Computed values

DFT-r2SCAN gives cubic MnNi6As (manganese nickel arsenide) (Fm-3m, cubic) a G of 85 GPa and a Young's modulus of 223 GPa.

DFT-HSE06 gives orthorhombic Cs2Bi2O5 (cesium bismuth oxide) (Imma, orthorhombic) a theoretical E_gap of 0.00 eV.

RPA, on RPBE's structures gives the (10-14) face of rhombohedral Zr2CN (R-3m, rhombohedral) an adsorption energy of CO in the random phase approximation of -0.25 eV.

HSEsol gives monoclinic Ag3VO4 a theoretical E_gap of 2.11 eV.

r2SCAN+rVV10 gives the (1 -1 0) face of triclinic BaSrGdBiO6 (P-1, triclinic) a surface energy σ of 1.20 J m-2.

DFT-PBEsol predicts that CaFe2P2 (I4/mmm) has a V/N of 13.8 A^3/atom. As measured, it has a volume of 14.84 Å³/atom (diffraction).

DFT-r2SCAN gives the (1 1 1) face of tau-Ni23B6 an electron work function of 4.93 eV.

DFT-r2SCAN predicts that zinc-blende InP (F-43m, cubic) has a G of 34 GPa and a Young's modulus of 88 GPa. Experiment gives InP (F-43m) a shear modulus of 33 GPa and a Young's modulus of 89 GPa.